Calculated properties

Q: What does r2SCAN give for hexagonal CuMgAs (space group P63/mmc)?
A: The formation enthalpy is -0.36 eV/atom.

Q: What does PET-OMat-S (machine-learned potential) give for cubic RhKCs2Cl6 (space group Fm-3m)?
A: The G_Hill is 8.67 GPa, the isotropic Young's modulus in the Voigt–Reuss–Hill (VRH) scheme is 22.50 GPa, the c11 is 39.05 GPa, the c12 is 8.40 GPa, the c44 is 5.80 GPa and the Hill-averaged Poisson ratio is 0.298.

Q: What does r2SCAN+D4 give for In2O3 (space group Pbcn) (-1.5% uniaxial strain along [010]) (remark: without LO-TO splitting)?
A: The highest phonon wavenumber at q = 0 (without LO–TO splitting) is 628 cm⁻¹.
Experiment gives unstrained In2O3 (cubic bixbyite, Ia-3) a highest zone-centre phonon of 628 cm⁻¹ (powder, 300 K, Raman scattering).

Task: estimate the r2SCAN result for orthorhombic InAl3P3As (space group Pmm2) (remark: without LO-TO splitting).
Answer: highest phonon wavenumber at q = 0 (without LO–TO splitting) 438 cm⁻¹

Task: estimate the r2SCAN+D3(BJ)-ATM result for rocksalt strontium oxide (space group Fm-3m) ((001) plane strained biaxially by -1.6%).
Answer: min. optical phonon freq. at Γ (imag. as negative) 190.4 cm⁻¹, mean electronic dielectric constant ε∞ 3.533, long-wavelength refractive index n∞ averaged over polarisation directions 1.879 and double refraction (ne − no) -0.005
Measurements on unstrained SrO (Fm-3m) find a refractive index of 1.87 (at 589.3 nm, 293 K). Measurements on unstrained SrO (rocksalt, Fm-3m) find an electronic permittivity of 3.46.

Task: estimate the MACE-MPA-0 (machine-learned potential) result for Sc3MnPb2 (space group P-3m1).
Answer: Debye temperature (elastic) 178.9 K

Q: What does r2SCAN+rVV10 give for cubic AlNi4Lu (space group F-43m)?
A: The formation enthalpy is -0.45 eV/atom.

Q: What does PBEsol+DMFT give for TaCo2Al (space group Fm-3m) (-2.25% biaxial strain in the (001) plane)?
A: The largest local d moment surviving at long times in the paramagnet is 0.458 μ_B, the largest instantaneous d-electron local moment is 1.446 μ_B and the effective mass enhancement is 1.822.